[PET-OMat-S (machine-learned potential)] Mo4TaN4 (I4/m): cell volume per atom = 10.9 Å³ per atom
[r2SCAN meta-GGA] rhombohedral In4Al3P5As2 (#160): cell volume per atom = 24.1 Å³ per atom
[DFT (PBEsol)] URuB4 (Cmmm), +2% uniaxial strain along [001]: cell volume per atom = 9.9 Å³ per atom
[rev-vdW-DF2] Ti4SnS10 (C2/m), +3.6% biaxial strain in the (001) plane: cell volume per atom = 20.9 Å³ per atom
[r2SCAN meta-GGA] monoclinic In3Ga4AlAs8 (#6), +2% biaxial strain in the (010) plane: cell volume per atom = 25.6 Å³ per atom
[r²SCAN+rVV10] tetragonal Au8Ag (#139), +1% uniaxial strain along [110]: cell volume per atom = 17.4 Å³ per atom
[DFT (PBEsol)] tetragonal MnN (manganese mononitride) (#139), -2% biaxial strain in the (100) plane: cell volume per atom = 8.3 Å³ per atom
[PET-OMat-S+D3(BJ) (machine-learned potential)] monoclinic Cs2UO2Cl4 (cesium uranyl tetrachloride) (#12), +1.5% biaxial strain in the (010) plane: cell volume per atom = 29.8 Å³ per atom [experiment: unstrained Cs2UO2Cl4 (C2/m): volume 28.39 Å³/atom (20 K, diffraction)]
[r²SCAN+rVV10] monoclinic Hf2ZrSnTe6S2 (#10): cell volume per atom = 30.1 Å³ per atom
[DFT-LDA] orthorhombic K2CdGe (#63): cell volume per atom = 30.3 Å³ per atom
[SOGGA11] orthorhombic Mn2Ni3Au3 (#47): cell volume per atom = 14.6 Å³ per atom
[DFT-LDA] cubic IrPd3 (#221): cell volume per atom = 14.1 Å³ per atom
[r2SCAN meta-GGA] Pb2Cd3SeTe4 (I4mm): cell volume per atom = 30.0 Å³ per atom
[rev-vdW-DF2] rhombohedral MgTe (magnesium telluride) (#166): cell volume per atom = 33.0 Å³ per atom [experiment: MgTe (P63mc): volume 33.00 Å³/atom (diffraction)]
[SevenNet-0 (machine-learned potential)] tetragonal Ca2InGaN2 (#99): cell volume per atom = 17.5 Å³ per atom
[MS2] cubic molybdenum monocarbide (#225): cell volume per atom = 10.3 Å³ per atom
[r2SCAN meta-GGA] In5Ga2ScN8 (P3m1): cell volume per atom = 14.4 Å³ per atom
[DFT (PBEsol)] trigonal CaLaPd2As2 (#164), -0.75% biaxial strain in the (0001) plane: cell volume per atom = 21.1 Å³ per atom
[DFT (PBEsol)] monoclinic Ru7Ni3 (#12): cell volume per atom = 12.6 Å³ per atom
[r2SCAN meta-GGA] Ga3AlP3As (Pmm2): cell volume per atom = 20.9 Å³ per atom
[MACE-MPA-0 (machine-learned potential)] tetragonal ZrPt8 (#139): cell volume per atom = 16.1 Å³ per atom
[PET-OMat-S (machine-learned potential)] rhombohedral CoAgSb6 (#148): cell volume per atom = 25.1 Å³ per atom
[DFT (PBEsol)] LaF3 (P63/mmc): cell volume per atom = 13.5 Å³ per atom [experiment: volume 13.70 Å³/atom (diffraction)]
[PET-OMat-S+D3(BJ) (machine-learned potential)] monoclinic TlInCl6 (#5): cell volume per atom = 27.6 Å³ per atom
[DFT (PBEsol)] rhombohedral Cd6Zn (#148): cell volume per atom = 20.4 Å³ per atom
[DFT (PBEsol)] tetragonal V4GaB (#124): cell volume per atom = 12.1 Å³ per atom
[DFT (PBEsol)] monoclinic Cu2HgSiSeS2Te (#8), +2% uniaxial strain along [001]: cell volume per atom = 21.7 Å³ per atom
[DFT (PBEsol)] orthorhombic MgPd4Zn2Ga (#65), at 8 GPa: cell volume per atom = 13.6 Å³ per atom
[PET-OMAD-S (machine-learned potential)] monoclinic Rh3ReAs4 (#6): cell volume per atom = 15.4 Å³ per atom
[r2SCAN meta-GGA] V2MoO8 (Cmm2): cell volume per atom = 13.0 Å³ per atom [experiment: volume 13.18 Å³/atom (diffraction)]
[r2SCAN meta-GGA] hexagonal WNiP (#189): cell volume per atom = 12.2 Å³ per atom
[r2SCAN meta-GGA] CrTi2NbN4 (Cm), spins parallel: cell volume per atom = 9.7 Å³ per atom